DFT results

formula  symmetry  method  result  experiment
CuBeP  P4/nmm  HSEsol  calculated direct band gap 1.63 eV; ρ_calc 4.64 g/cm^3  -
BiYTeSe2  R3m  HSE06  calculated direct band gap 1.44 eV  -
KAuS2  C2/c  HSEsol  calculated direct band gap 2.55 eV; ρ_calc 4.52 g/cm^3; energy relative to the most stable decomposition products 44 meV per atom  -
Al2BaSiTe6  P1  HSE06  calculated direct band gap 2.44 eV  -
KNbB2O6  Pmn21  HSE06  calculated direct band gap 5.26 eV; ρ_calc 3.01 g/cm^3  -
VFeMnO5  C2/c  r2SCAN+U  calculated direct band gap 1.42 eV  -
hexagonal InFeO3  P63/mmc  PBE  calculated direct band gap 0.68 eV  -
SnCoNaO4  P-6  r²SCAN  calculated direct band gap 1.82 eV  -
HfCuNaS3  Cmcm  HSEsol  calculated direct band gap 1.55 eV; ρ_calc 5.29 g/cm^3; energy relative to the most stable decomposition products 6 meV per atom  HfCuNaS3 (Pnma): band gap 1.5 eV (powder, diffuse reflectance)
zinc-blende CoO  F-43m  HSE06  calculated direct band gap 2.49 eV; ρ_calc 5.26 g/cm^3  CoO (halite, Fm-3m): density 6.45 g/cm³ (calculated from molar volume)
ZnRb4O3  P-1  PBE  calculated direct band gap 1.39 eV  -
Be4GaNTe4  I-4  HSE06  calculated direct band gap 2.62 eV  -
scheelite-type yttrium chromate(V)  -  HSE06  calculated direct band gap 1.91 eV  -
InZnLi3Si2  Pmm2  HSE06  calculated direct band gap 0.49 eV  -
Li2MgC2O6  R3  HSE06  calculated direct band gap 6.70 eV  -
ZrAlK3Br10  P1  HSE06  calculated direct band gap 3.85 eV  -